First-principles data

Crystal	Symmetry	Case	Functional	Result	measured
CoNiO₂	R3̄m, rhombohedral	uniaxial [0001] strain of +0.75%	PBEsol	V/N 8.8 Å3/atom	-
AgAl5S8	F-43m	-	PET-OMat-S+D3(BJ) (machine-learned potential)	lowest zone-center optical phonon frequency (negative if imaginary) 58.69 1/cm	-
In3NPAs	P3m1	-	PBEsol	ΔHf 0.03 eV/atom	-
HfZr₂VN₄	Pmm2, orthorhombic	FM state	r²SCAN	DOS within ~0.4 eV of EF 0.328 states/eV per atom; spin polarization P close to the Fermi level 13.91 %; max. atomic spin moment ms 2.075 μB	-
MgCd2ZnS4	P3m1	+1% uniaxial strain along [1-100]	PBEsol	directionally averaged hole effective mass (harmonic mean) 0.447 m_e; E_strained − E_unstrained 0.341 meV atom⁻¹; σ_uniaxial (tensile > 0) 0.546 GPa	-
Nb2O5	Pmmn	-1.2% biaxial strain in the (001) plane	PBE	V/N 14.1 Å3/atom	unstrained Nb2O5 (C2/c): volume = 11.91 Å³/atom (diffraction)
MgTi₄O₈	R3̄m, rhombohedral	-	PBEsol	unit-cell edge length a 5.955 angstrom; lattice constant c 14.08 angstrom; ρ 3.962 g/cm3; mean nearest-neighbour distance 1.995 angstrom; shortest Mg–neighbor distance in the first coordination shell 2.137 angstrom; largest Mg–ligand distance in the first coordination shell 2.137 angstrom	-
body-centered cubic Ag	-	-	PET-OMat-S (machine-learned potential)	elastic tensor component C11 84.32 GPa; elastic tensor component C12 90.93 GPa; elastic tensor component C44 51.01 GPa	-
cubic CaVO₃	-	pressurized to 12 GPa	r²SCAN	V/N 10.2 Å3/atom	-
Li₄AgInSi₂	R3̄m, rhombohedral	-	TPSS	DOS within ~0.2 eV of EF 0.317 states/eV per atom	-
AlBP2	-	sheet	LDA	valence band maximum below the vacuum level 5.47 eV	-
InGa2AlP4	P-4m2	+1.5% uniaxial strain along [001]	PBEsol	unit-cell edge length a 3.903 angstrom; lattice constant c 11.31 angstrom; ρ 3.904 g/cm3; mean nearest-neighbour distance 2.391 angstrom; shortest Ga–neighbor distance in the first coordination shell 2.368 angstrom; largest Ga–ligand distance in the first coordination shell 2.380 angstrom	-
HfTiS4	P2/m	at 4 GPa	PBE+D3(BJ)	V/N 18.3 Å3/atom	-
Ga₈Se₅S₃	Cm, monoclinic	-	r2SCAN+D3(BJ)	V/N 23.3 Å3/atom	-
LiTiWO₅	Amm2, orthorhombic	uniaxial [001] strain of +0.75%	PBEsol	unit-cell edge length a 10.09 angstrom; b-axis length 3.772 angstrom; lattice constant c 9.781 angstrom; ρ 5.686 g/cm3; mean nearest-neighbour distance 1.877 angstrom; shortest O–neighbor distance in the first coordination shell 1.804 angstrom	-
Ru₇Co	P4/mmm, tetragonal	+1.6% uniaxial deformation along [001], cell otherwise fixed	PBEsol	DOS within ~0.2 eV of EF 1.145 states/eV per atom; E_strained − E_unstrained 5.112 meV atom⁻¹; σ_uniaxial (tensile > 0) 8.064 GPa	-